Computed values

Calculations on a (101)-oriented InNaTe₂ surface [I4/mcm, no. 140] (film thickness 8.1 Å) with PBE0@PBE yield a conduction band minimum below the vacuum level of 3.3 eV.
Calculations on a (11-20)-oriented O₂SrZr surface [R3m, no. 160] (film thickness 5.4 Å) with PBEsol yield a conduction band minimum below the vacuum level of 2.7 eV.
With RPBE, we obtain for a (110)-oriented BrCs₃I₂ surface [P4/mmm, no. 123] (film thickness 12.5 Å) a conduction band minimum below the vacuum level of 1.2 eV.
With PBEsol, we obtain for a (110)-oriented HfS₄Sn surface [Imma, no. 74] (film thickness 10.4 Å) a conduction band minimum below the vacuum level of 5.2 eV.
With WC, we obtain for a (11-20)-oriented ordered Hg₀.₅Zn₀.₅Se surface [R3m, no. 160] (film thickness 10.4 Å) a conduction band minimum below the vacuum level of 4.7 eV.
With PBE+D3, we obtain for a (11-20)-oriented CdPbS₂ surface [R-3m, no. 166] (film thickness 4.0 Å) a conduction band minimum below the vacuum level of 3.0 eV.
With PBEsol, we obtain for a (0001)-oriented film of N₄Si₃ (approx. thickness 7 Å, Sb instead of the outermost N) a conduction band minimum below the vacuum level of 3.7 eV.
With r2SCAN, we obtain for a (110)-oriented chalcopyrite CuGaSe₂ surface (film thickness 5.9 Å) a conduction band minimum below the vacuum level of 4.7 eV. Experimentally, CuGaSe2 (I-42d) has an electron affinity of 4 eV.
Calculations on a (010)-oriented orthorhombic SbZn surface [Pbca, no. 61] (film thickness 7.7 Å) with PBE yield a conduction band minimum below the vacuum level of 3.9 eV.
Calculations on a (11-20)-oriented Cu₂GaO₄Sc surface [P-3m1, no. 164] (film thickness 4.6 Å) with HSE06 yield a conduction band minimum below the vacuum level of 2.8 eV.
Calculations on a (111)-oriented vacancy-ordered double perovskite Cs₂I₆Sn surface (film thickness 20.0 Å) with PBE yield a conduction band minimum below the vacuum level of 5.5 eV.
With PBE, we obtain for a (001)-oriented beta-ClCs surface (film thickness 3.5 Å) a conduction band minimum below the vacuum level of 1.2 eV.
Calculations on a (001)-oriented film of NSc (ca. 11 Å thick) with HSE06 yield a conduction band minimum below the vacuum level of 3.0 eV.
Calculations on a 2D sheet of CdCl₆Si [R3, no. 146] (1L) with rev-vdW-DF2 yield a conduction band minimum below the vacuum level of 4.0 eV.
With r2SCAN, we obtain for the (001) surface of ZrTiO4 [P21] (10.3 Å film) a conduction band minimum below the vacuum level of 1.4 eV.
Calculations on a (010)-oriented As₃Ga₃InSb surface [Cm, no. 8] (film thickness 4.2 Å) with PBEsol yield a conduction band minimum below the vacuum level of 3.7 eV.
Calculations on a (100)-oriented beta-Ga₂O₃ surface (film thickness 11.9 Å) with HSE06@PBE yield a conduction band minimum below the vacuum level of 4.4 eV. Experiment gives it an electron affinity of 4 eV (single crystal, (100) face, photoemission spectroscopy).
With PBE, we obtain for the (11-20) surface of Cd2SeTe [P3m1] (6.7 Å film) a conduction band minimum below the vacuum level of 3.6 eV.
With PBE+D3(BJ), we obtain for a (110)-oriented zinc-blende AsGa surface (film thickness 4.0 Å) a conduction band minimum below the vacuum level of 3.7 eV. In the lab, it shows an electron affinity of 4.07 eV (single crystal, (110) face, photoelectric threshold minus gap).
With optB88-vdW, we obtain for a (110)-oriented chalcopyrite As₂SnZn surface (film thickness 8.3 Å) a conduction band minimum below the vacuum level of 4.4 eV.
Calculations on a (110)-oriented F₃ISn₂ surface [Cmcm, no. 63] (film thickness 8.1 Å) with HSE06@PBE yield a conduction band minimum below the vacuum level of 2.5 eV.
With LDA, we obtain for the (110) surface of orthorhombic tridymite (SiO2) [C2221] (13.2 Å film) a conduction band minimum below the vacuum level of 5.3 eV. In experiments on SiO2 (amorphous), the electron affinity is 0.9 eV (300 K, approximate).
With HSE06@PBE, we obtain for a (100)-oriented ordered Sn₀.₅Si₀.₅O₂ surface [P-42₁m, no. 113] (film thickness 8.9 Å) a conduction band minimum below the vacuum level of 5.3 eV.
Calculations on a 2D sheet of Hf₂S₃Se₃Sn [Cm, no. 8] (2L) with LAK yield a conduction band minimum below the vacuum level of 5.4 eV.
With PBE+D3(BJ), we obtain for a 2D sheet of S₂W [P6₃/mmc, no. 194] (4L) a conduction band minimum below the vacuum level of 4.0 eV. Measurements on S2W (R3m) find an electron affinity of 3.62 eV (film, 1 layer, inverse photoemission with UPS).
With PBE, we obtain for a (100)-oriented KMgSb surface [P4/nmm, no. 129] (film thickness 19.4 Å) a conduction band minimum below the vacuum level of 2.6 eV.
With PBEsol, we obtain for the (010) surface of PbSnS2 [Amm2] (8.2 Å film) a conduction band minimum below the vacuum level of 4.2 eV.
Calculations on a (010)-oriented As₄Ba₃Zn₂ surface [C2/m, no. 12] (film thickness 9.0 Å) with PBE yield a conduction band minimum below the vacuum level of 2.9 eV.
With PBE, we obtain for a (11-20)-oriented Al₂GaIn₂P₅ surface [R3m, no. 160] (film thickness 4.0 Å) a conduction band minimum below the vacuum level of 3.7 eV.
Calculations on a sheet of CdGeCl6 with optB88-vdW yield a conduction band minimum below the vacuum level of 5.2 eV.
With PBE, we obtain for a (010)-oriented MgO₃Zn₂ surface [Imm2, no. 44] (film thickness 4.9 Å) a conduction band minimum below the vacuum level of 4.0 eV.
Calculations on a 2D sheet of ClHfN with PBEsol yield a conduction band minimum below the vacuum level of 4.5 eV.